According to optB88-vdW, TeO3 (tellurium trioxide) (space group P6322, No. 182) has a cell volume per atom of 11.4 Å3/atom. When TeO3 (R-3c) is measured, the volume is 11.35 Å³/atom (diffraction). At the r2SCAN+rVV10 level, Zr3S4Te2 (space group P-3m1, No. 164) (at 1.5 GPa) shows a cell volume per atom of 24.4 Å3/atom. According to GGA-PBEsol, Hf2RhCu3 (space group P4mm) (at 8 GPa) has a cell volume per atom of 14.3 Å3/atom. At the MACE-MPA-0 (machine-learned potential) level, potassium lithium bismuth antimonide (K2Li4BiSb) (space group Pmm2, No. 25) (-0.75% uniaxial strain along [001]) shows a cell volume per atom of 28.6 Å3/atom. At the GGA-PBEsol level, Mg5S4Se (space group R3m, No. 160) shows a cell volume per atom of 23.2 Å3/atom. At the B3LYP+SOC level, CdAg2SiSe4 (space group I-42m, No. 121) (-0.5% uniaxial strain along [001]) shows a cell volume per atom of 27.3 Å3/atom. At the r²SCAN level, Mg2GeO4 (magnesium orthogermanate) (space group Cmc21, No. 36) shows a cell volume per atom of 9.4 Å3/atom. In the lab, Mg2GeO4 (Fd-3m) shows a volume of 10.01 Å³/atom (diffraction). At the GGA-PBEsol level, AlRbGeBr6 (space group P312, No. 149) shows a cell volume per atom of 34.4 Å3/atom. According to PET-OMAD-S (machine-learned potential), In3CuP2Se2 (space group P-4m2, No. 115) has a cell volume per atom of 24.7 Å3/atom. According to rVV10, ZrHf4S9Te (space group P3m1, No. 156) (-1.5% uniaxial strain along [11-20]) has a cell volume per atom of 23.3 Å3/atom. At the rSCAN level, scandium zirconium oxide (Sc3ZrO) (space group Pm-3m, No. 221) shows a cell volume per atom of 18.5 Å3/atom. At the rVV10 level, W4Se5Te3 (space group P3m1, No. 156) (+1% uniaxial strain along [1-100]) shows a cell volume per atom of 23.4 Å3/atom. According to DFT-LDA, Cd2SSe (space group P-4m2, No. 115) (+1.5% biaxial strain in the (110) plane) has a cell volume per atom of 25.5 Å3/atom. At the r²SCAN level, defect chalcopyrite zinc thiogallate shows a cell volume per atom of 20.9 Å3/atom. At the r2SCAN+D3(BJ) level, barium zirconium telluride (BaZrTe3) (space group Cmmm, No. 65) shows a cell volume per atom of 35.5 Å3/atom. According to r²SCAN, CrB-type ScSi (space group Cmcm) (-3% uniaxial strain along [010]) has a cell volume per atom of 17.7 Å3/atom. According to r²SCAN, Fe2Sr2OSe2F2 (space group I4/mmm, No. 139) (at 12 GPa) has a cell volume per atom of 15.1 Å3/atom. At the HISS level, K2AlH5 (space group P4/mmm) shows a cell volume per atom of 15.3 Å3/atom. According to HSE06+D3(BJ), Hf3S2Se3Te (space group Cm, No. 8) has a cell volume per atom of 23.7 Å3/atom. According to r²SCAN, AlB2P3 (space group P3m1, No. 156) (-1.5% uniaxial strain along [0001]) has a cell volume per atom of 14.3 Å3/atom. At the r²SCAN level, bcc tungsten shows a cell volume per atom of 15.9 Å3/atom. Experimentally, W (Im-3m) has a volume of 15.85 Å³/atom (298 K, diffraction). At the HSE level, Zr2NbIr (space group Ama2) shows a cell volume per atom of 18.6 Å3/atom. At the GGA-PBEsol level, chalcopyrite ZnSiP2 (space group I-42d) (+1.5% biaxial strain in the (001) plane) shows a cell volume per atom of 19.0 Å3/atom. According to r²SCAN, PtCuAl2 (space group I-4m2) has a cell volume per atom of 13.7 Å3/atom.